DFT results

orthorhombic Cu6Pd2Sn3Sb [Pmm2] was studied in HSE06, where its energy of formation equals -0.05 eV/atom. Within r²SCAN, Sn7Ge5Pb2 [Cm] is found to have a mean distance from the Pb site to its 4 nearest neighbours of 2.799 Å. Within r²SCAN, tetragonal WFeNi6 [P4/mmm] (P = 10 GPa) is found to have a net moment of 0.68 μB/atom. Within r²SCAN, rhombohedral Ba2SrCu3As3 [R32] (ordered, space group R32, 58% unlike pairs) is found to have a calculated band gap of 0.00 eV. Within PBEsol, trigonal K6OSe2 [P-3m1] (+1.5% shear, axes [1-100] and [0001]) is found to have a median energy of the optical transitions of 5.378 eV, an energy relative to the unstrained cell of 0.252 meV/atom and a shear stress of 0.192 GPa. Within MS-PBEl, trigonal ZrNb2SiC4 [P3m1] is found to have a density of states within about 0.2 eV of the Fermi level of 0.190 states/eV per atom. trigonal BAl3P3As [P3m1] was studied in r²SCAN, where its elastic constant C13 equals 45.06 GPa, its elastic constant C33 equals 234.2 GPa, its elastic constant C44 equals 43.44 GPa, its Poisson's ratio (Hill average) equals 0.264, its Vickers hardness (empirical estimate) equals 7.898 GPa and its longitudinal speed of sound in a polycrystal equals 7.561 km/s. tetragonal Pt5NiSb [P4/mmm] was studied in PET-OMat-S (machine-learned potential), where its volume equals 16.8 Å³/atom. Within HSE06, rhombohedral BiAlO3 [R3m] is found to have an energy of formation of -2.13 eV/atom. Within LAK, monoclinic Ga2SeSTe [Cc] is found to have a volume of 28.8 Å³/atom. Within r2SCAN+rVV10, C5H9I4Hg2NO2 [P1] (remark: doubtful) is found to have a hole mass (harmonic mean over directions) of 1.943 m_e. Within PBEsol, tetragonal Co8Al [I4/mmm] (FM ordering) is found to have an energy of formation of -0.10 eV/atom. monoclinic K2CdCl4 [C2/m] was studied in r²SCAN, where its energy of formation equals -1.86 eV/atom. Within r²SCAN, orthorhombic Pd5Al [Pmmn] is found to have a volume of 14.6 Å³/atom. trigonal GaInCr2O8 [P-3m1] was studied in MS-PBEl (remark: doubtful), where its mean electron mass equals 2.78 m_e. Within r²SCAN, trigonal InAlPAs [P3m1] is found to have an elastic Debye temperature of 342.1 K. Within N12, C2H8BrN [C2/m] is found to have a calculated smallest direct gap of 5.078 eV. orthorhombic LaHfNO2 [Pmma] (P = 5 GPa) was studied in r²SCAN, where its volume equals 13.6 Å³/atom. Within HSE06, monoclinic Pb3Sn2CdTe6 [C2/m] (P = 1.5 GPa) is found to have a calculated smallest direct gap of 0.851 eV. monoclinic C2H4N2Se2 [P21/c] was studied in LDA (remark: doubtful), where its hole mass (harmonic mean over directions) equals 1.769 m_e. Within r²SCAN, TlBi2 [P6/mmm] is found to have a lattice constant a of 5.694 Å, a lattice constant c of 3.442 Å, a density of 10.69 g/cm³ and a mean distance to the nearest neighbour of 3.339 Å. When it is measured, a = 5.68, c = 3.37 Å (hexagonal AlB2-type, powder XRD). Within r²SCAN, trigonal Sr3Ag2Zn2Sb4 [P-3m1] is found to have an energy of formation of -0.74 eV/atom. monoclinic C6H9TlF3NO [P21/c] was studied in HSE06+D3(BJ), where its energy of formation equals -0.56 eV/atom. hexagonal Mg3AlN3 [P63/mmc] was studied in r²SCAN, where its volume equals 13.7 Å³/atom. hexagonal LuTi3N4 [P63/mmc] was studied in HSE12s, where its elastic constant C33 equals 555.4 GPa, its elastic constant C44 equals 197.7 GPa, its Poisson's ratio (Hill average) equals 0.220, its longitudinal speed of sound in a polycrystal equals 8.393 km/s, its transverse speed of sound in a polycrystal equals 5.030 km/s and its elastic Debye temperature equals 767.2 K. RbLi2LaCl6 [R-3] was studied in SevenNet-l3i5 (machine-learned potential), where its volume equals 31.8 Å³/atom. Within rVV10, monoclinic C10H6O6 [C2/c] (P = 3 GPa) is found to have a mean electron mass of 2.45 m_e. trigonal Fr2HfF6 [P-3m1] was studied in SG4, where its energy of formation equals -3.37 eV/atom. monoclinic Hg3Sn3Se4Te2 [C2/m] was studied in PBEsol, where its density of states within about 0.4 eV of the Fermi level equals 0.304 states/eV per atom. Within HSE06, Ni3Ga [I4/mmm] (+0.75% uniaxial strain along [110]) is found to have a density of states within about 0.2 eV of the Fermi level of 0.459 states/eV per atom, a mean Fermi velocity of 4.667 10⁵ m/s, an energy relative to the unstrained cell of 0.188 meV/atom and a uniaxial stress, positive in tension of 0.801 GPa. Within HSE12, rhombohedral Co2NiIn2 [R3m] is found to have a net moment of 0.90 μB/atom. Within LDA, orthorhombic InGa3Al2N6 [C222] (-3% (001) biaxial strain) is found to have a volume of 11.1 Å³/atom.